{"formula": "CsCl-type CaTl", "sg": "#221", "xc": "PET-OMAD-S (machine-learned potential)", "bulk modulus B0 [GPa]": 35}
{"formula": "zinc-blende CdS", "xc": "PBEsol", "bulk modulus B0 [GPa]": 60, "measured": "CdS (wurtzite, P63mc): bulk modulus = 62.7 GPa"}
{"formula": "ordered Ge₀.₇₅Si₀.₂₅", "sg": "#156", "xc": "r²SCAN", "cell volume per atom [Å³/atom]": 22.0}
{"formula": "ordered Cd₀.₇₅Zn₀.₂₅S", "sg": "#115", "xc": "PBE", "direction-averaged hole mass mh (harmonic mean) [mₑ]": 0.304}
{"formula": "fluorite-type PtAl2", "sg": "Fm-3m", "xc": "r²SCAN", "electron-phonon coupling parameter": 0.432, "electron mean free path at 300 K [nm]": 13.19}
{"formula": "ordered Sc₀.₅In₀.₅N", "sg": "#115", "case": "+0.5% biaxial strain in the (001) plane", "xc": "optB88-vdW", "direction-averaged hole mass mh (harmonic mean) [mₑ]": 1.121}
{"formula": "Cd₂LiP₂", "sg": "#139", "xc": "r²SCAN", "volumetric mass density [g/cm3]": 4.635, "⟨dNN⟩ [Å]": 2.703, "length of lattice vector a [Å]": 4.274, "c [Å]": 11.52, "average distance from the Cd site to its 4 nearest neighbors [Å]": 2.713}
{"formula": "3R-AlCuO₂", "xc": "r²SCAN", "effective mass of electrons [mₑ]": 0.71}
{"formula": "GeN₂Zn", "sg": "#166", "case": "+0.5% biaxial strain in the (0001) plane", "xc": "PBE+U", "cell volume per atom [Å³/atom]": 9.8, "measured": "unstrained GeN2Zn (Pna21): volume = 11.40 Å³/atom (diffraction)"}
{"formula": "Ag", "sg": "Fm-3m", "xc": "PBEsol", "cell volume per atom [Å³/atom]": 16.6, "measured": "volume = 17.05 Å³/atom (293 K, diffraction)"}
{"formula": "L12 ScGa3", "sg": "Pm-3m", "case": "on the lattice of ScAl3", "xc": "r²SCAN", "ρ(300 K) [μΩ-cm]": 13.3}
{"formula": "RuAl", "sg": "Pm-3m", "case": "on the lattice of RuSi", "xc": "PBEsol", "⟨dNN⟩ [Å]": 2.520, "average distance from the Al site to its 8 nearest neighbors [Å]": 2.520}